vdW-DF2 gives spinel-type K₂Cd(CN)₄ an aggregate shear modulus of 2.39 GPa, a polycrystalline Young's modulus E of 6.87 GPa, an effective isotropic Poisson ratio of 0.434, a C11 of 21.7 GPa, a C12 of 15.2 GPa and a C13 of 15.2 GPa.

rev-vdW-DF2 predicts that rock-salt VN (Fm3̄m, cubic) has an aggregate shear modulus of 163 GPa, a polycrystalline Young's modulus E of 420 GPa, an effective isotropic Poisson ratio of 0.287, a C11 of 647 GPa, a C12 of 170 GPa and a C13 of 170 GPa. Experiment gives it a shear modulus of 142 GPa (NaCl type) and a Young's modulus of 357 GPa (NaCl type). Experiment gives VN (Fm-3m) a Poisson's ratio of 0.256 (film, VRH average of measured elastic constants) and a C11 of 533 GPa (film, line-focus acoustic microscopy). Experiment gives VN (cubic, Fm-3m) a C12 of 121 GPa (epitaxial single-crystal film on MgO(001), 1.2 um thick, SAW velocity directional variation).

revTPSS gives Mg₇Si₄O₁₄(OH)₂ (C2, monoclinic) an aggregate shear modulus of 90.0 GPa, a polycrystalline Young's modulus E of 222 GPa and an effective isotropic Poisson ratio of 0.236.

r²SCAN gives AlB2-type TiB₂ an aggregate shear modulus of 266 GPa, a polycrystalline Young's modulus E of 596 GPa, an effective isotropic Poisson ratio of 0.119, a C11 of 676 GPa, a C12 of 66.8 GPa and a C13 of 106 GPa. As measured, it has a shear modulus of 241 GPa (ceramic, ultrasonic velocity), a Young's modulus of 530 GPa (powder, reinforcement particulate), a Poisson's ratio of 0.11 (298 K), a C11 of 654.4 GPa (single crystal, 300 K), a C12 of 48 GPa (single crystal, dynamic resonance) and a C13 of 101 GPa (hexagonal).

vdW-DF3-opt2 predicts that dimorphite (As4S3) (Pnma) has an aggregate shear modulus of 6.14 GPa, a polycrystalline Young's modulus E of 15.7 GPa, an effective isotropic Poisson ratio of 0.279, a C11 of 20.0 GPa, a C12 of 8.5 GPa and a C13 of 8.3 GPa.

revPBE+D3 gives andradite garnet Ca₃Fe₂Si₃O₁₂ an aggregate shear modulus of 78.3 GPa, a polycrystalline Young's modulus E of 198 GPa, an effective isotropic Poisson ratio of 0.264, a C11 of 254 GPa, a C12 of 82.9 GPa and a C13 of 82.9 GPa. Measurements on it find a shear modulus of 90 GPa (andradite, garnet, single crystal, 298 K, 96 mol% andradite), a C11 of 289 GPa (andradite, garnet, single crystal, 298 K, 96 mol% andradite) and a C12 of 92 GPa (andradite, garnet, single crystal, 298 K, 96 mol% andradite).

optB86b-vdW gives Lu (P6₃/mmc, hexagonal) an aggregate shear modulus of 34.6 GPa, a polycrystalline Young's modulus E of 84.4 GPa, an effective isotropic Poisson ratio of 0.220, a C11 of 97.7 GPa, a C12 of 29.4 GPa and a C13 of 24.0 GPa. In the lab, it shows a shear modulus of 27.2 GPa (hcp), a Young's modulus of 68.6 GPa (hcp, 300 K), a Poisson's ratio of 0.261 (hcp), a C11 of 86.23 GPa (single crystal, ultrasonic), a C12 of 32 GPa (single crystal) and a C13 of 28 GPa (single crystal, ultrasonic).

HSE06+D3 predicts that Be₃Al₂Si₆O₁₈ beryl has an aggregate shear modulus of 79.0 GPa, a polycrystalline Young's modulus E of 208 GPa, an effective isotropic Poisson ratio of 0.318, a C11 of 318 GPa, a C12 of 137 GPa and a C13 of 128 GPa. As measured, it has a shear modulus of 78.76 GPa (beryl, single crystal, 298 K, sample of density 2.724 g/cm3, Hill average from single-crystal elastic constants, ultrasonic pulse), a Poisson's ratio of 0.306 (beryl, single crystal, 298 K, sample of density 2.724 g/cm3, Hill average from single-crystal elastic constants, ultrasonic pulse), a C11 of 297.1 GPa (beryl, single crystal, 298 K, sea green beryl), a C12 of 128.9 GPa (hexagonal, single crystal, 298 K) and a C13 of 118.5 GPa (hexagonal, single crystal, 298 K).

GGA-PBE gives hexagonal close-packed Re an aggregate shear modulus of 174 GPa, a polycrystalline Young's modulus E of 451 GPa, an effective isotropic Poisson ratio of 0.295, a C11 of 615 GPa, a C12 of 271 GPa and a C13 of 216 GPa. Experiment gives it a shear modulus of 181 GPa (polycrystal, 298 K), a Young's modulus of 460 GPa (hcp, 293 K, in tension), a Poisson's ratio of 0.3, a C11 of 618.2 GPa (hexagonal, single crystal, 298 K), a C12 of 270 GPa (single crystal, 298 K) and a C13 of 206 GPa (single crystal, 298 K, adiabatic).

MS2 predicts that Na₂Mg(CO₃)₂ (R3̄, rhombohedral) has an aggregate shear modulus of 40.1 GPa, a polycrystalline Young's modulus E of 102 GPa, an effective isotropic Poisson ratio of 0.272, a C11 of 186 GPa, a C12 of 48.5 GPa and a C13 of 31.4 GPa.

B3LYP gives karrooite (MgTi₂O₅) (Cmcm, orthorhombic) an aggregate shear modulus of 79.4 GPa, a polycrystalline Young's modulus E of 207 GPa, an effective isotropic Poisson ratio of 0.301, a C11 of 322 GPa, a C12 of 152 GPa and a C13 of 111 GPa. Experimentally, it has a Young's modulus of 250 GPa (298 K).

r²SCAN gives ZrSiO4 (I41/amd) an aggregate shear modulus of 107 GPa, an effective isotropic Poisson ratio of 0.296, a C11 of 418 GPa, a C12 of 65.5 GPa and a C66 of 48.6 GPa. In the lab, it shows a shear modulus of 109.3 GPa (single crystal, 295 K, Voigt-Reuss-Hill average of measured adiabatic elastic constants), a Poisson's ratio of 0.25 (zircon, 298 K), a C11 of 423.7 GPa (zircon, single crystal, nonmetamict), a C12 of 70.3 GPa (zircon) and a C66 of 48.5 GPa (ultrasonic pulse superposition and phase comparison).

vdW-DF-cx predicts that α-Fe₂O₃ has an aggregate shear modulus of 76.2 GPa, a polycrystalline Young's modulus E of 200 GPa, an effective isotropic Poisson ratio of 0.313, a C11 of 292 GPa, a C12 of 134 GPa and a C13 of 120 GPa. In the lab, Fe2O3 (R-3c) shows a shear modulus of 92.8 GPa (hematite, 298 K), a Young's modulus of 275 GPa (hematite), a Poisson's ratio of 0.311 (298 K) and a C11 of 355.9 GPa (single crystal, 298 K, ultrasonic).

HSE gives pyrite-type PtSb₂ an aggregate shear modulus of 74.7 GPa, a polycrystalline Young's modulus E of 187 GPa, an effective isotropic Poisson ratio of 0.249, a C11 of 259 GPa, a C12 of 56.5 GPa and a C13 of 56.5 GPa. Experiment gives PtSb2 (Pa-3) a C11 of 260 GPa (pyrite, single crystal, 298 K, ultrasonic pulse-echo) and a C12 of 68 GPa (pyrite, single crystal, 298 K, ultrasonic pulse-echo).

vdW-DF2 gives bcc Ta an aggregate shear modulus of 55.2 GPa, a polycrystalline Young's modulus E of 150 GPa, an effective isotropic Poisson ratio of 0.362, a C11 of 238 GPa, a C12 of 153 GPa and a C13 of 153 GPa. Experimentally, Ta (Im-3m) has a shear modulus of 69 GPa (0 K), a Young's modulus of 185 GPa (annealed), a Poisson's ratio of 0.337, a C11 of 260.23 GPa (cubic, single crystal, 298 K) and a C12 of 154.5 GPa (bcc, 298 K).

GGA-PBEsol predicts that Ti3SiC2 (P63/mmc) has an aggregate shear modulus of 149 GPa, a polycrystalline Young's modulus E of 358 GPa, an effective isotropic Poisson ratio of 0.198, a C11 of 387 GPa, a C12 of 95.3 GPa and a C13 of 110 GPa. In the lab, Ti3SiC2 (P63/mmc) shows a shear modulus of 133 GPa (approximate value), a Young's modulus of 325 GPa (polycrystal, fully dense, ultrasound) and a Poisson's ratio of 0.192.